First-principles data

Al₃GaP₃N (Amm2) by MACE-MPA-0 (machine-learned potential) => isotropic shear modulus μ (Hill approximation) 40.32 GPa, polycrystalline Young's modulus (Hill) 105.5 GPa, νH 0.308, empirical Vickers hardness estimate 6.089 GPa, longitudinal sound velocity vl (polycrystalline) 7.012 km s⁻¹, polycrystalline transverse sound velocity 3.696 km s⁻¹
LaMnBiO6 (P312) by PBEsol+U (remark: not the ground state) => highest spin moment of any atom 3.112 μ_B
InCuAu₄ (P3m1) by SevenNet-0 (machine-learned potential) => lowest optical phonon frequency at Γ (imaginary shown as negative) 21.02 1/cm
double perovskite LuBa₂SbO₆ by r2SCAN-L => mean atomic volume 14.7 Å^3/atom
Ag₂Ba₂SO₃ (Fmmm) by HSE06 hybrid DFT => bulk modulus B0 74 GPa
Al₂CuTi (I4̄m2) by HSE06 hybrid DFT => lowest optical phonon frequency at Γ (imaginary shown as negative) 160.0 1/cm
W₂GeP (P4mm) by PET-OMAD-S (machine-learned potential) => lowest optical phonon frequency at Γ (imaginary shown as negative) 134.1 1/cm
NbAlPb₂O₆ (P4/mmm) by HSE06 hybrid DFT (remark: doubtful: it includes the strain energy of another functional's geometry) => E_form -2.21 eV per atom
Zn₂SSe (P3m1), uniaxial strain ∥ [0001]: +2.25% by HSE06 hybrid DFT => calculated band gap Eg 2.52 eV
SnNi₅ (Cmmm) by PET-OMat-S (machine-learned potential) => bulk modulus B0 176 GPa
MoP (P-6m2), -2% biaxial strain in the (11-20) plane by HSE06 hybrid DFT (remark: without LO-TO splitting) => highest-frequency Γ mode without LO–TO splitting 443 1/cm; vs experimental value: unstrained MoP (P-6m2): highest zone-centre phonon 409 cm⁻¹ (single crystal, Raman at room temperature)
MgAgRbCl₄ (I4mm), keeping the RbKMgCl₄ lattice by r2SCAN meta-GGA => mean nearest-neighbor separation 2.552 Å, mean bond length between the Ag site and its 9 nearest neighbours 3.416 Å